First-principles data

We ran r²SCAN+U on MnF$_2$·H$_2$O [Amm2] and found that its ρ is 3.01 g/cm³ and its ΔE vs. competing phases is 7 meV/atom. When SrCuNpN3 [Cmcm] is calculated with r2SCAN meta-GGA, the ρ is 8.21 g/cm³ and the cohesive energy per atom is 5.03 eV atom⁻¹. When molybdenum(II) chloride [I4/mmm] is calculated with r²SCAN+U+rVV10, the total magnetic moment per atom is 0.0 μB per atom. We ran r2SCAN meta-GGA on KBaGeSi$_3$ [P2$_1$] and found that its ΔH$_f$ is -0.2 eV atom⁻¹. When IrVO$_4$ [Cc] is calculated with r2SCAN meta-GGA, the cell volume per atom is 10 Å³/atom. We ran r2SCAN meta-GGA on KAg(CN)$_2$ [R$\bar{3}$] and found that its cell volume per atom is 23 Å³/atom. Experimentally, KAg(CN)2 (P-31c) has a volume of 23.02 Å³/atom (diffraction). When Fe$_2$(PO$_4$)Cl [I4$_1$/a] is calculated with r²SCAN+U, the total magnetic moment per atom is 0.0 μB per atom. When KNa$_2$NiO$_2$ [I4/mmm] is calculated with r2SCAN meta-GGA, the ρ is 3.01 g/cm³, the ΔE vs. competing phases is 18 meV/atom and the cohesive energy per atom is 3.44 eV atom⁻¹. When CsRhMo$_2$Te$_6$ [P$\bar{1}$] is calculated with r²SCAN+rVV10, the cell volume per atom is 33 Å³/atom. We ran r2SCAN meta-GGA on AlSiCN [Pmc2$_1$] and found that its cell volume per atom is 10 Å³/atom. When TlMgCl3 [Pnma] is calculated with r²SCAN+rVV10, the relative Tl(s) contribution to the VB-edge states is 26 %. When Cr$_3$O$_5$ [C2/c] is calculated with r2SCAN meta-GGA, the ρ is 5.15 g/cm³, the ΔE vs. competing phases is 24 meV/atom, the cohesive energy per atom is 5.40 eV atom⁻¹ and the DOS(E$_F$) is 0.16 per eV per atom.